D019 Fe3Ge (P63/mmc) by r2SCAN => Fe magnetic moment 2.67 Bohr magnetons, Ge magnetic moment -0.13 Bohr magnetons [observed: ordered moment 2 μB (hexagonal kagome, Mn3Sn type, for Fe)]
FeH10C8O12 (P-1) by r2SCAN+U+rVV10 => Fe magnetic moment 3.50 Bohr magnetons
Hf4FeIr3 (I4/mmm) by r2SCAN => Hf magnetic moment -0.08 Bohr magnetons, Fe magnetic moment 2.04 Bohr magnetons
GdPdP (P63/mmc) by r2SCAN => Gd magnetic moment 7.06 Bohr magnetons, Pd magnetic moment -0.04 Bohr magnetons, P magnetic moment -0.06 Bohr magnetons
CrSnO4 (P21/c) by r2SCAN => Cr magnetic moment 1.79 Bohr magnetons
PaOIBr (R3m) by r2SCAN+rVV10 => Pa magnetic moment 0.64 Bohr magnetons
CuNiF5 (P-1) by r2SCAN => Cu magnetic moment 0.54 Bohr magnetons, Ni magnetic moment 1.20 Bohr magnetons
Cs2Pt(NO3)5 (P3221) by r2SCAN => Pt magnetic moment 0.50 Bohr magnetons
spinel Ni3O4 by r2SCAN => O magnetic moment 0.11 Bohr magnetons
YCrO4 (I41/amd) by r2SCAN => Cr magnetic moment 0.80 Bohr magnetons
Ni2FeO4 (Fd-3m) by r2SCAN => Ni magnetic moment -1.17 Bohr magnetons, Fe magnetic moment 3.55 Bohr magnetons, O magnetic moment 0.10 Bohr magnetons
SrIn2NpCl8 (P2/m) by r2SCAN+rVV10 => In magnetic moment -0.15 Bohr magnetons, Np magnetic moment 3.62 Bohr magnetons
TaSeS (R3m) by r2SCAN+rVV10 => Ta magnetic moment 0.32 Bohr magnetons, S magnetic moment 0.03 Bohr magnetons
Cu2V6O15 (P-1) by r2SCAN => Cu magnetic moment -0.02 Bohr magnetons
Ba4NiPd (C2/c) by r2SCAN+rVV10 => Ni magnetic moment 0.07 Bohr magnetons
Sr2FeReO6 (I4/m) by r2SCAN => Fe magnetic moment 3.73 Bohr magnetons, Re magnetic moment -0.68 Bohr magnetons